RbAgCuBr4 (P42/mmc) / MACE-MPA-0 (machine-learned potential) / Voigt–Reuss–Hill shear modulus 7.94 GPa / Hill-averaged Young's modulus 20.38 GPa / highest phonon frequency at q = 0 for the cell used in the calculation 183.1 1/cm / energy relative to the I-4m2 ordering 0.017 meV per atom / Poisson's ratio (Voigt–Reuss–Hill average) 0.283
InAl6PAs6 (Imm2), cell parameters taken from GaAl6PAs6 / WC / direction-averaged hole mass mh (harmonic mean) 0.261 m_0
Zn2HgSeTe2 (P3m1) / DFT-PBEsol / minimum optical phonon frequency ω_min at the Γ point (imaginary modes negative) 24.70 1/cm
LiNa2CuS2 (P-6m2) / PET-OMat-S (machine-learned potential) / ΔEf -0.91 eV/atom
CdGeTi2O6 (R3), cell parameters taken from MgGeTi2O6 / DFT-r2SCAN / calculated energy band gap 1.27 eV
BaPr2CoS5 (I4/mcm) / DFT-PBE / cell length a 7.915 Å / c 13.51 Å; vs lab value: a = 7.847, c = 13.579 Å (diffraction)
rock salt magnesium oxide / GW (G0W0@LDA) / calculated Eg^dir 7.151 eV; vs lab value: band gap = 7.8 eV (direct)
Pb3GeO4 (Cm), pressurized to 3 GPa / vdW-DF-cx / calculated Eg^dir 1.234 eV
tantalum diselenide, two-dimensional structure, cell parameters taken from VSe2 / DFT-PBE / electron work function 4.70 eV
AgGaTe2 (I4/mcm) / DFT-PBEsol / cell volume per atom 24.9 Å³ per atom; vs lab value: AgGaTe2 (I-42d): volume = 29.51 Å³/atom (diffraction)
layered perovskite Sr2MoO4 (I4/mmm), uniaxial strain ∥ [110]: +2.4% / DFT-PBEsol / DOS within ~0.2 eV of EF 0.383 states/eV per atom / ΔE vs. the undeformed cell 4.042 meV per atom / σ_uniaxial (tensile > 0) 3.884 GPa
SnWO5 (I4mm), pressurized to 9 GPa / SevenNet-l3i5 (machine-learned potential) / cell volume per atom 17.4 Å³ per atom
In2GaAlO6 (P-6m2) / SevenNet-l3i5+D3(BJ) (machine-learned potential) (remark: without LO-TO splitting) / top zone-centre optical mode 692 1/cm
Ga2Al2AsSb3 (R3m), uniaxial strain ∥ [0001]: -0.75% / DFT-r2SCAN / CBM effective mass 0.15 m_0
manganese dioxide (Pnnm), uniaxial strain ∥ [001]: +1% / MACE-MPA-0 (machine-learned potential) (remark: doubtful) / cell volume per atom 9.8 Å³ per atom; vs lab value: unstrained MnO2 (P42/mnm): volume = 9.21 Å³/atom (diffraction)
Pb2HfTiO6 (P4mm) / DFT-PBEsol / cell volume per atom 13.4 Å³ per atom